Calculated properties

Task: estimate the r²SCAN+U result for fluorite-type MnF$_{2}$.
Answer: volume 11.5 Å³/atom
In the lab, MnF2 (P42/mnm) shows a volume of 13.11 Å³/atom (diffraction).

Task: estimate the r²SCAN result for MnPd$_{12}$Bi$_{3}$ (space group P4/mmm, No. 123).
Answer: volume 16.6 Å³/atom

Task: estimate the r²SCANh result for CaY$_{8}$Mn$_{7}$O$_{24}$ (space group P$\bar{1}$, No. 2).
Answer: volume 11.4 Å³/atom

Q: What does r²SCAN give for Ni8OSe15 (space group P1)?
A: The volume is 18.2 Å³/atom.

Q: What does r²SCAN give for Cs$_{3}$Cu$_{3}$P$_{2}$ (space group R$\bar{3}$m, No. 166)?
A: The volume is 28.9 Å³/atom.

Q: What does r²SCAN give for TmNi2P2 (space group I4/mmm)?
A: The volume is 13.6 Å³/atom.

Task: estimate the PBEsol result for Sc$_{15}$Ru$_{8}$OsPt$_{7}$Si (space group Cm, No. 8).
Answer: volume 16.1 Å³/atom

Task: estimate the r²SCAN result for MgAl$_{2}$SnP$_{4}$ (space group Pc, No. 7).
Answer: volume 22.6 Å³/atom

Q: What does r²SCAN give for ScGa$_{2}$ (space group Imma, No. 74)?
A: The volume is 17.7 Å³/atom.
Measurements on it find a volume of 18.06 Å³/atom (diffraction).

Task: estimate the r²SCAN+U result for GdNiO2 (space group C2/m).
Answer: volume 16.1 Å³/atom

Q: What does r²SCAN+rVV10 give for NaLiSc2Te4 (space group P3m1)?
A: The volume is 28.4 Å³/atom.

Task: estimate the r²SCAN result for Mg$_{5}$RhPd$_{5}$Pb (space group P4/mmm, No. 123).
Answer: volume 16.3 Å³/atom